With DFT-LDA, we obtain for ZrRuCoAl in F-43m a volume of 13.9 Å3/atom.

Calculations on Ga3B2As4Sb in Cm with r2SCAN meta-GGA yield a volume of 19.8 Å3/atom.

Calculations on hafnium dioxide (HfO2) in Pbcn (+0.75% uniaxial strain parallel to [001]) with r2SCAN meta-GGA yield a volume of 12.1 Å3/atom. When unstrained HfO2 (P21/c) is measured, the volume is 11.53 Å³/atom (diffraction).

With PET-OMAD-S (machine-learned potential), we obtain for MgHgSe2 in Cm a volume of 27.4 Å3/atom.

Calculations on Hf2RuAl3 in P63/mmc (+2.4% uniaxial strain parallel to [11-20]) with HSE06 hybrid DFT yield a volume of 16.9 Å3/atom.

Calculations on La3Pt3InGaSn in Pm (biaxially strained by -4.5% in the (100) plane, cell otherwise fixed) with r2SCAN meta-GGA yield a density of electronic states g(E) within roughly 0.2 eV on either side of the Fermi level of 0.526 states/eV per atom, a strain energy Es of 77.26 meV atom⁻¹ and an average of the two in-plane principal stresses (tension taken as positive) of -13.33 GPa.

Calculations on Ba2Sr4N3H3 in C2/m (+1.5% biaxial strain in the (010) plane) with r2SCAN+rVV10 (remark: doubtful) yield a directional harmonic mean hole mass ⟨1/mh*⟩⁻¹ of 2.031 m0.

With r2SCAN meta-GGA, we obtain for In2Li2SrP2 in R-3m (constrained to the Na2Li2SrP2 lattice) a density of electronic states g(E) within roughly 0.2 eV on either side of the Fermi level of 0.338 states/eV per atom.

With DFT (PBEsol), we obtain for Ni7Li3 in C2/m a density of electronic states g(E) within roughly 0.2 eV on either side of the Fermi level of 1.064 states/eV per atom, a spin polarisation near the Fermi level of -43.23 % and a highest spin moment of any atom of 0.485 Bohr magnetons.

Calculations on thortveitite-type scandium digermanate in C2/m (at 9 GPa) with DFT (PBEsol) yield a volume of 11.7 Å3/atom.

With HSE06 hybrid DFT, we obtain for hP12-tungsten diboride in P63/mmc a volume of 9.1 Å3/atom. In experiments on WB2 (P63/mmc), the volume is 8.91 Å³/atom (diffraction).

With r2SCAN meta-GGA, we obtain for MgPb3Se3Te in Pmm2 a formation energy per atom of -0.75 eV atom⁻¹.